With DFT-PBEsol, we obtain for tetragonal CuIn3 (I4/mmm, No. 139) a density of 8.145 g/cm³, a mean distance to the nearest neighbour of 3.083 Å, a lattice constant a of 4.360 Å, a lattice constant c of 8.752 Å and a mean distance from the Cu site to its 12 nearest neighbours of 3.087 Å.

Experimentally, CaFe2P2 (I4/mmm) has a = 3.855, c = 9.985 Å. With DFT-PBEsol, we obtain for tetragonal CaFe2P2 (I4/mmm, No. 139) a density of 5.115 g/cm³, a mean distance to the nearest neighbour of 2.345 Å, a lattice constant a of 3.793 Å, a lattice constant c of 9.645 Å and a mean distance from the Ca site to its 22 nearest neighbours of 3.211 Å.

Calculations on orthorhombic ZrSi2O6 (C222, No. 21) with DFT-r2SCAN yield a density of 2.631 g/cm³, a mean distance to the nearest neighbour of 1.653 Å, a lattice constant a of 5.165 Å, a lattice constant b of 9.915 Å, a lattice constant c of 5.999 Å and a mean distance from the Zr site to its 4 nearest neighbours of 1.953 Å.

In the lab, AlN (Fm-3m) shows a = 4.045 Å (powder). In the lab, AlN (hexagonal, P63mc) shows a density of 3.25 g/cm³ (293 K). With DFT-PBEsol, we obtain for AlN (Fm-3m) a density of 4.118 g/cm³, a mean distance to the nearest neighbour of 2.022 Å, a lattice constant a of 4.044 Å and a shortest distance from Al to another atom of 2.022 Å.

When NaMgF3 (Pm-3m) is measured, a = 3.96 Å (cubic perovskite, above 900 C). When NaMgF3 (neighborite, Pnma) is measured, the density is 3.03 g/cm³ (measured specific gravity). Calculations on NaMgF3 (Pm-3m) with DFT-r2SCAN yield a density of 2.948 g/cm³, a mean distance to the nearest neighbour of 2.105 Å, a lattice constant a of 3.887 Å and a shortest distance from Mg to another atom of 1.944 Å.

With PBE+D3(BJ), we obtain for trigonal WZrSSe3 (P3m1, No. 156) a density of 7.086 g/cm³, a mean distance to the nearest neighbour of 2.572 Å, a lattice constant a of 3.420 Å, a lattice constant c of 12.59 Å and a mean distance from the Zr site to its 6 nearest neighbours of 2.648 Å.

Calculations on cubic Si3C5 (P-43m, No. 215) (biaxial ε_∥ = -2.25%, (001) plane) with DFT-PBE yield a density of 3.338 g/cm³, a mean distance to the nearest neighbour of 1.725 Å, a shortest distance from C to its first shell of neighbours of 1.646 Å, a longest distance from C to its first shell of neighbours of 1.860 Å and a strain normal to the (001) plane of 1.266 %.

Calculations on cubic LiAg2Sb (Fm-3m, No. 225) with DFT-PBE yield a density of 7.376 g/cm³, a mean distance to the nearest neighbour of 2.931 Å, a lattice constant a of 6.769 Å and a mean distance from the Sb site to its 8 nearest neighbours of 2.931 Å.